Simulation summary

crystal, symmetry, system, theory, remark, result, measured
VWO5, I4mm, -, PET-OMat-S (machine-learned potential), without LO-TO splitting, top zone-centre optical mode 966 1/cm, -
Si3GeN4SeO, P1, -0.75% biaxial strain in the (100) plane, PBE0@PBE, -, calculated direct band gap 5.755 eV, -
HfZr2MoN4, Pmm2, -, SevenNet-l3i5 (machine-learned potential), -, volume per atom 11.7 Å3/atom, -
TlMnF3, Pm-3m, +1.5% uniaxial strain along [001], r²SCANh, -, magnetic moment per atom 0.00 μB/atom, -
SrSn2Si2, P-3m1, +2.25% uniaxial strain along [0001], DFT-PBE, -, volume per atom 27.7 Å3/atom, -
SrCaNb2O6, Fm-3m, -, MACE-MPA-0 (machine-learned potential), -, volume per atom 13.4 Å3/atom, -
In2AlGaS6, P1, -, DFT-PBE, -, calculated Eg 1.55 eV, -
wurtzite ZnSe, P63mc, +0.75% biaxial strain in the (0001) plane, DFT-PBEsol, -, out-of-plane strain ε⊥ for the (0001) orientation -0.447 %, -
SrPbHfZrO6, R3m, -, WC, doubtful: it includes the strain energy of another functional's geometry, formation energy per atom -2.96 eV per atom, -
ZrHf3N4, C2/m, -, DFT-r2SCAN, -, DOS within ~0.2 eV of EF 0.303 states/eV per atom, -
Pt3Au2CuSn6, P-3m1, -, DFT-PBE, -, formation energy per atom -0.35 eV per atom, -
BiScO3, P4mm, at 5 GPa, SevenNet-0 (machine-learned potential), -, enthalpy relative to the R3c phase 97.44 meV per atom, -
Mg3P2, Pn-3m, +1.5% biaxial strain in the (111) plane, DFT-PBE, -, volume per atom 22.3 Å3/atom, unstrained Mg3P2 (Pn-3m): volume = 20.75 Å³/atom (diffraction)
willemite-II Si3N4, I-43d, -0.5% biaxial strain in the (111) plane, HSE06@PBE, -, calculated Eg 5.51 eV, unstrained Si3N4 (amorphous): band gap = 5.0 eV (298 K)
Cd5S4Te, R3m, -, PET-MAD-S 1.6 (machine-learned potential), -, lowest ω_opt(Γ) (< 0 if imaginary) 25.09 1/cm, -
La2CoSnO6, Fm-3m, -, DFT-HSE06, -, maximum local spin moment 2.606 Bohr magnetons, -